Task: estimate the LDA result for Zr<sub>2</sub>CN in C2/m.
Answer: a-axis lattice constant 12.20 Å, lattice parameter b 3.207 Å, unit cell dimension c 7.767 Å, mass density 7.161 g/cm³, average nearest-neighbor distance ⟨d<sub>NN</sub>⟩ 2.269 Å and β angle of the conventional unit cell 107.4 degrees

Task: estimate the PBE result for SnSi3Ge4 in P3m1.
Answer: a-axis lattice constant 4.057 Å and unit cell dimension c 26.80 Å

Task: estimate the PBEsol result for TaN in P6<sub>3</sub>/mmc.
Answer: a-axis lattice constant 2.893 Å, unit cell dimension c 5.864 Å, mass density 15.24 g/cm³, average nearest-neighbor distance ⟨d<sub>NN</sub>⟩ 2.222 Å and shortest interatomic distance 2.222 Å
Experimentally, it has a = 3.048, c = 4.918 Å (diffraction). Experimentally, TaN (phase not stated) has a density of 13.7 g/cm³.

Task: estimate the PBEsol result for Cu substituting for Zn (site 1 of 2) in MgZnO2 in P3m1 (1 in 8).
Answer: a-axis lattice constant 3.262 Å, unit cell dimension c 10.28 Å, average distance from the dopant site to its 4 nearest neighbors 1.983 Å and relative variation of the volume per atom -0.189 %

Q: What does LDA give for InGaBi2 in P-4m2?
A: The a-axis lattice constant is 4.754 Å and the unit cell dimension c is 4.740 Å.

Q: What does PBE+D3(BJ) give for W<sub>3</sub>VS<sub>4</sub>Se<sub>4</sub> in P-6m2?
A: The a-axis lattice constant is 3.216 Å and the unit cell dimension c is 24.53 Å.

Q: What does r2SCAN give for a B dopant on a Si site (B<sub>Si</sub>) in Si<sub>4</sub>C<sub>3</sub>Ge in P-43m (1 in 32)?
A: The a-axis lattice constant is 4.643 Å, the average distance from the dopant site to its 4 nearest neighbors is 1.871 Å and the relative variation of the volume per atom is -1.122 %.

Task: estimate the r2SCAN result for Y substituting for Th in ThSbTe in P4/nmm (1 in 8).
Answer: a-axis lattice constant 4.433 Å, unit cell dimension c 9.182 Å, average distance from the dopant site to its 9 nearest neighbors 3.270 Å and relative variation of the volume per atom -0.698 %